tetragonal FeMn3Al2 (P4/mmm)
functional: r²SCAN
remark: doubtful: two programs disagree under PBEsol
length of lattice vector a: 3.014 angstrom
c-axis length: 8.872 angstrom

trigonal AlBNP (P3m1)
functional: r²SCAN
length of lattice vector a: 3.157 angstrom
c-axis length: 5.305 angstrom
density: 3.001 g/cm3
mean nearest-neighbour distance: 1.772 angstrom
shortest P nearest-neighbour distance: 1.973 angstrom
maximum distance from P to its first-shell neighbors: 1.973 angstrom

Co5Pd (P-3m1), at 5 GPa
functional: r²SCAN
length of lattice vector a: 2.532 angstrom
c-axis length: 12.28 angstrom
density: 9.770 g/cm3
mean nearest-neighbour distance: 2.458 angstrom
shortest Co nearest-neighbour distance: 2.436 angstrom
maximum distance from Co to its first-shell neighbors: 2.637 angstrom

K3H2F (I4/mmm)
functional: r²SCAN
length of lattice vector a: 3.896 angstrom
c-axis length: 16.55 angstrom
density: 1.829 g/cm3
mean nearest-neighbour distance: 2.712 angstrom
mean separation ⟨d⟩ between potassium and its 6 closest neighbors: 2.756 angstrom

trigonal TaPt2SSe5 (P3m1), +1.6% biaxial strain in the (0001) plane
functional: r2SCAN+D3(BJ)
length of lattice vector a: 3.672 angstrom
c-axis length: 16.68 angstrom
density: 8.511 g/cm3
mean nearest-neighbour distance: 2.525 angstrom
shortest Se nearest-neighbour distance: 2.492 angstrom
maximum distance from Se to its first-shell neighbors: 2.628 angstrom

monoclinic In3Ga2P2Sb3 (C2), +1.6% biaxial strain in the (010) plane
functional: r²SCAN
length of lattice vector a: 13.87 angstrom
lattice parameter b: 6.034 angstrom
c-axis length: 9.761 angstrom
density: 5.213 g/cm3
mean nearest-neighbour distance: 2.530 angstrom
shortest Sb nearest-neighbour distance: 2.660 angstrom

cubic ordered ZnS0.25Se0.75 (P-43m), at 6 GPa
functional: r²SCAN
length of lattice vector a: 5.458 angstrom
density: 5.418 g/cm3
mean nearest-neighbour distance: 2.331 angstrom
shortest S nearest-neighbour distance: 2.297 angstrom
maximum distance from S to its first-shell neighbors: 2.297 angstrom
relative volume change: -7.207 %

InGaAl2N4 (R3m)
functional: PBEsol
length of lattice vector a: 3.216 angstrom
c-axis length: 31.82 angstrom
density: 5.146 g/cm3
mean nearest-neighbour distance: 1.926 angstrom

CsRbAl2S4 (C2), -1% uniaxial strain along [010]
functional: r²SCAN
length of lattice vector a: 7.504 angstrom
lattice parameter b: 11.99 angstrom
c-axis length: 5.770 angstrom
density: 2.779 g/cm3
mean nearest-neighbour distance: 2.589 angstrom
shortest Rb nearest-neighbour distance: 3.598 angstrom

Ba2OsBiO6 (R-3), at 6 GPa
functional: HSE06
remark: not the ground state
length of lattice vector a: 5.955 angstrom
c-axis length: 14.34 angstrom
density: 8.707 g/cm3
mean nearest-neighbour distance: 2.132 angstrom
shortest Bi nearest-neighbour distance: 2.277 angstrom
maximum distance from Bi to its first-shell neighbors: 2.277 angstrom

cubic Pd2AgZn (Fm-3m)
functional: r²SCAN
length of lattice vector a: 6.221 angstrom
density: 10.65 g/cm3
mean nearest-neighbour distance: 2.694 angstrom
shortest Pd nearest-neighbour distance: 2.694 angstrom
maximum distance from Pd to its first-shell neighbors: 2.694 angstrom

XA-type Ti2CoAl
functional: PBEsol
length of lattice vector a: 6.061 angstrom
density: 5.419 g/cm3
mean nearest-neighbour distance: 2.625 angstrom

monoclinic silica (Cc), +0.8% biaxial strain in the (010) plane
functional: r²SCAN
length of lattice vector a: 5.094 angstrom
lattice parameter b: 8.620 angstrom
c-axis length: 8.348 angstrom
density: 2.179 g/cm3
mean nearest-neighbour distance: 1.608 angstrom
shortest Si nearest-neighbour distance: 1.605 angstrom
observed: SiO2 (Cc): a = 18.49, b = 4.991 Å (single crystal, single-crystal X-ray diffraction, on the paper's own axes); unstrained SiO2 (tridymite (monoclinic), Cc): density = 2.27 g/cm³

MgVO2 (C2/m), +1% uniaxial strain along [100]
functional: HSE06
length of lattice vector a: 5.150 angstrom
lattice parameter b: 3.019 angstrom
c-axis length: 5.261 angstrom
density: 4.614 g/cm3
mean nearest-neighbour distance: 2.102 angstrom
shortest Mg nearest-neighbour distance: 2.082 angstrom

Ba4BiAsO8 (Cmmm), +0.75% uniaxial strain along [100]
functional: HSE06
length of lattice vector a: 5.887 angstrom
lattice parameter b: 13.45 angstrom
c-axis length: 5.900 angstrom
density: 6.835 g/cm3
mean nearest-neighbour distance: 2.190 angstrom
shortest Bi nearest-neighbour distance: 2.298 angstrom

Cd3ZnO4 (P-43m)
functional: PBEsol
length of lattice vector a: 4.920 angstrom
density: 6.506 g/cm3
mean nearest-neighbour distance: 2.055 angstrom
mean separation ⟨d⟩ between cadmium and its 4 closest neighbors: 2.187 angstrom

tetragonal Al6PAs5 (P-4m2)
functional: r²SCAN
length of lattice vector a: 3.992 angstrom
c-axis length: 16.93 angstrom
density: 3.494 g/cm3
mean nearest-neighbour distance: 2.440 angstrom

orthorhombic Ca2MgPd2 (Immm), +0.8% biaxial strain in the (001) plane
functional: r²SCAN
length of lattice vector a: 4.344 angstrom
lattice parameter b: 5.952 angstrom
c-axis length: 8.832 angstrom
density: 4.614 g/cm3
mean nearest-neighbour distance: 2.845 angstrom
shortest Ca nearest-neighbour distance: 3.087 angstrom

trigonal YHf2N3 (P-3m1), -2% uniaxial strain along [0001]
functional: r²SCAN
length of lattice vector a: 3.279 angstrom
c-axis length: 7.924 angstrom
density: 10.98 g/cm3
mean nearest-neighbour distance: 2.276 angstrom
shortest Hf nearest-neighbour distance: 2.241 angstrom
maximum distance from Hf to its first-shell neighbors: 2.286 angstrom

GaAlSb2 (R3m), +1.2% biaxial strain in the (0001) plane
functional: r²SCAN
length of lattice vector a: 4.409 angstrom
c-axis length: 21.21 angstrom
density: 4.746 g/cm3
mean nearest-neighbour distance: 2.671 angstrom
shortest Ga nearest-neighbour distance: 2.664 angstrom
maximum distance from Ga to its first-shell neighbors: 2.688 angstrom

orthorhombic CoNi3Cu2Sn2 (Fmmm), at 1.5 GPa
functional: r²SCAN
length of lattice vector a: 7.061 angstrom
lattice parameter b: 7.578 angstrom
c-axis length: 7.629 angstrom
density: 9.755 g/cm3
mean nearest-neighbour distance: 2.589 angstrom
shortest Ni nearest-neighbour distance: 2.589 angstrom

tetragonal ditungsten boride (I4/mcm)
functional: r²SCAN
length of lattice vector a: 5.562 angstrom
c-axis length: 4.757 angstrom
density: 17.09 g/cm3
mean nearest-neighbour distance: 2.381 angstrom
shortest B nearest-neighbour distance: 2.378 angstrom
maximum distance from B to its first-shell neighbors: 2.383 angstrom
observed: a = 5.564 Å (tetragonal), density = 17.13 g/cm³ (X-ray density)

Hf3GeO8 (I-42m)
functional: HSE06
length of lattice vector a: 4.984 angstrom
c-axis length: 10.43 angstrom
density: 9.439 g/cm3
mean nearest-neighbour distance: 1.936 angstrom

SrRh2B2N (I4/mmm), at 10 GPa
functional: r²SCAN
length of lattice vector a: 3.786 angstrom
c-axis length: 10.01 angstrom
density: 7.618 g/cm3
mean nearest-neighbour distance: 1.883 angstrom
shortest Rh nearest-neighbour distance: 2.180 angstrom
maximum distance from Rh to its first-shell neighbors: 2.180 angstrom

monoclinic strontium dialuminate (C2/c)
functional: r²SCAN
length of lattice vector a: 13.06 angstrom
lattice parameter b: 9.030 angstrom
c-axis length: 5.548 angstrom
density: 3.251 g/cm3
mean nearest-neighbour distance: 1.809 angstrom
conventional unit cell angle β: 106.2 degrees
observed: a = 13.039, b = 9.011, c = 5.536 Å (crystal structure refinement, on the paper's own axes); SrAl4O7 (β, orthorhombic, Cmme): density = 4.84 g/cm³ (single crystal, X-ray density, phase prepared at high pressure)

orthorhombic magnesium silicon nitride, +1.6% biaxial strain in the (001) plane
functional: r²SCAN
length of lattice vector a: 5.356 angstrom
lattice parameter b: 6.557 angstrom
c-axis length: 4.939 angstrom
density: 3.079 g/cm3
mean nearest-neighbour distance: 1.833 angstrom
shortest Si nearest-neighbour distance: 1.739 angstrom
observed: MgSiN2 (Pna21): a = 5.282, b = 6.459, c = 4.986 Å (293 K, powder XRD, on the paper's own axes); unstrained MgSiN2 (Pna21): density = 3.12 g/cm³ (X-ray density, X-ray powder diffraction)

trigonal GaAlAsSb (P3m1), at 4 GPa
functional: r²SCAN
length of lattice vector a: 4.085 angstrom
c-axis length: 6.757 angstrom
density: 4.988 g/cm3
mean nearest-neighbour distance: 2.469 angstrom
shortest Al nearest-neighbour distance: 2.466 angstrom
maximum distance from Al to its first-shell neighbors: 2.630 angstrom

CsRbAu2O4 (Amm2)
functional: HSE06
length of lattice vector a: 6.010 angstrom
lattice parameter b: 5.072 angstrom
c-axis length: 12.46 angstrom
density: 5.915 g/cm3
mean nearest-neighbour distance: 2.220 angstrom
shortest Cs nearest-neighbour distance: 2.923 angstrom

rhombohedral Ti2PdN (R-3m)
functional: r²SCAN
length of lattice vector a: 2.957 angstrom
c-axis length: 20.11 angstrom
density: 7.072 g/cm3
mean nearest-neighbour distance: 2.245 angstrom

monoclinic lutetium tantalate (P2/c)
functional: HSE06
length of lattice vector a: 5.017 angstrom
lattice parameter b: 5.678 angstrom
c-axis length: 5.227 angstrom
density: 9.389 g/cm3
mean nearest-neighbour distance: 1.967 angstrom
conventional unit cell angle β: 94.04 degrees
observed: a = 5.237, b = 5.424, c = 5.058 Å (M'-type fergusonite, P2/a, ceramic, P2/a setting, powder XRD, on the paper's own axes); LuTaO4 (phase not stated): density = 9.75 g/cm³

hexagonal BaNiZn (P6_3/mmc)
functional: r²SCAN
length of lattice vector a: 4.272 angstrom
c-axis length: 9.351 angstrom
density: 5.874 g/cm3
mean nearest-neighbour distance: 2.777 angstrom

tetragonal La2CuGaAl6 (P4mm)
functional: r²SCAN
length of lattice vector a: 4.294 angstrom
c-axis length: 10.91 angstrom
density: 4.730 g/cm3
mean nearest-neighbour distance: 2.664 angstrom